Computed values

At the DFT-PBE level, AlB2-type YB<sub>2</sub> in P6/mmm (+1.5% biaxial strain in the (10-10) plane) shows a calculated E<sub>g</sub> of 0.0 eV. Experimentally, unstrained YB2 (P6/mmm) has a band gap of 0 eV (metallic, no gap). According to GW (G₀W₀@PBE), Rb2SiF6 in Fm-3m (on the lattice of K2SiF6) has a calculated E<sub>g</sub> of 12.2 eV. According to GW (G₀W₀@PBE), trigonal CaMg<sub>2</sub>As<sub>2</sub> in P-3m1 (+1.5% biaxial strain in the (0001) plane, other dimensions held) has a calculated E<sub>g</sub> of 1.9 eV. At the hybrid DFT (HSE06) level, rhombohedral ordered Ga<sub>0.5</sub>In<sub>0.5</sub>N in R-3m shows a calculated E<sub>g</sub> of 1.8 eV. Measurements on Ga0.5In0.5N (alloy, wurtzite, P63mc) find a band gap of 1.75 eV (film, 295 K, optical absorption). According to DFT-PBE, hexagonal Y<sub>3</sub>ZrB<sub>8</sub> in P6/mmm has a calculated E<sub>g</sub> of 0.0 eV. At the GW (G₀W₀@PBE) level, monoclinic SiO<sub>2</sub> in Cc shows a calculated E<sub>g</sub> of 8.8 eV. Measurements on SiO2 (phase not stated) find a band gap of 9.0 eV (indirect). According to PBEsol0, zincblende GaP in F-43m (+1.5% biaxial strain in the (001) plane) has a calculated E<sub>g</sub> of 2.6 eV. In the lab, GaP (F-43m) shows a band gap of 2.24 eV (p-type). At the vdW-DF-cx level, cubic Ag<sub>3</sub>Ir in Pm-3m shows a calculated E<sub>g</sub> of 0.0 eV. According to vdW-DF, rock-salt CaTe in Fm-3m (-2% biaxial strain in the (111) plane) has a calculated E<sub>g</sub> of 1.8 eV. As measured, unstrained CaTe (Fm-3m) has an optical gap of 4.1 eV. At the hybrid DFT (HSE06) level, LiHgP in F-43m shows a calculated E<sub>g</sub> of 0.0 eV. According to HSE06@PBE, trigonal ordered ZnS<sub>0.5</sub>Se<sub>0.5</sub> in P3m1 (+1.6% biaxial strain in the (0001) plane) has a calculated E<sub>g</sub> of 2.6 eV. At the optB88-vdW level, GaAlNP in Pmm2 shows a calculated E<sub>g</sub> of 0.0 eV. At the hybrid DFT (HSE06) level, villiaumite (NaF) shows a calculated E<sub>g</sub> of 8.5 eV. Experimentally, it has a band gap of 11.6 eV (NaCl structure). At the HSE06+D3(BJ) level, β-Si<sub>3</sub>N<sub>4</sub> (started as P63) shows a calculated E<sub>g</sub> of 5.8 eV. In the lab, Si3N4 (amorphous) shows a band gap of 5.0 eV (approximate value). According to RPBE, CsCl-type MgPd in Pm-3m has a calculated E<sub>g</sub> of 0.0 eV.